{"compound": "Mo1 O8 V2", "space_group": "No. 12", "method": "HSE06", "calculated energy band gap [eV]": 0.83}
{"compound": "Lu1 O6 Sr2 W1", "space_group": "No. 12", "method": "r²SCAN+U", "magnetization M [μ_B/atom]": 0.00}
{"compound": "I2 Te2 Zr1", "space_group": "No. 8", "method": "r²SCAN+D4", "magnetization M [μ_B/atom]": 0.00}
{"compound": "scheelite-type rubidium perrhenate", "method": "optB86b-vdW", "frequency of the most intense Raman mode above 50 cm⁻¹ [cm-1]": 966, "frequency of the highest optical mode at q = 0 neglecting LO–TO splitting [cm-1]": 967}
{"compound": "Cs3InAs2", "space_group": "Ibam", "method": "r²SCAN+rVV10", "formation energy per atom [eV/atom]": -0.63}
{"compound": "Fe₂O₃ (ferric oxide)", "space_group": "No. 164", "method": "r²SCAN+U", "formation energy per atom [eV/atom]": -1.62, "experimental value": "Fe2O3 (R-3c): formation enthalpy = -825 kJ/mol (dehydrated at 400 C)"}
{"compound": "MgCl₂ (magnesium chloride)", "space_group": "No. 205", "method": "r²SCAN+rVV10", "magnetization M [μ_B/atom]": 0.00}
{"compound": "Ni2 Si1 Ti3", "space_group": "No. 227", "method": "r2SCAN", "theoretical density [g/cm^3]": 5.83, "E_compound − E_competing phases [meV/atom]": 0, "cohesive energy [eV/atom]": 5.27, "N(EF) [per eV per atom]": 0.61}
{"compound": "AgTaO₃ (silver tantalate)", "space_group": "No. 167", "method": "r²SCANh", "calculated Eg (direct) [eV]": 3.26, "calculated Eg^SOC [eV]": 3.12, "theoretical density [g/cm^3]": 9.29, "E_compound − E_competing phases [meV/atom]": -6, "experimental value": "AgTaO3 (perovskite type): density = 9.244 g/cm³ (X-ray cell volume)"}
{"compound": "theta-tantalum nitride", "space_group": "No. 187", "system": "spin polarization neglected", "method": "r2SCAN", "bulk modulus B [GPa]": 361, "experimental value": "TaN (P-6m2): bulk modulus = 369 GPa (powder, synchrotron XRD in a diamond anvil cell to 41 GPa)"}
{"compound": "Cu2 K1 O3", "space_group": "No. 141", "method": "r2SCAN", "magnetization M [μ_B/atom]": 0.00}
{"compound": "Ag2 Au1 Cs3 P2", "space_group": "No. 12", "method": "HSE06", "volume per atom [Å3/atom]": 32.7}
{"compound": "OsP₄ (osmium tetraphosphide)", "space_group": "No. 20", "method": "r2SCAN", "theoretical density [g/cm^3]": 6.67, "E_compound − E_competing phases [meV/atom]": 35, "cohesive energy [eV/atom]": 4.76, "experimental value": "OsP4 (r (CdP4 type), P21/c): density = 6.78 g/cm³ (298 K, X-ray density)"}
{"compound": "Mn1 Ni1 S4 Sn1", "space_group": "No. 10", "method": "r2SCAN", "theoretical density [g/cm^3]": 4.57, "E_compound − E_competing phases [meV/atom]": 25, "cohesive energy [eV/atom]": 3.92}
{"compound": "TlCr4VS8", "space_group": "Cm", "method": "r2SCAN", "theoretical density [g/cm^3]": 4.57, "E_compound − E_competing phases [meV/atom]": 5, "cohesive energy [eV/atom]": 4.21}
{"compound": "KAgS", "space_group": "P63/mmc", "method": "HSEsol", "calculated Eg (direct) [eV]": 1.29, "theoretical density [g/cm^3]": 4.10, "E_compound − E_competing phases [meV/atom]": 10}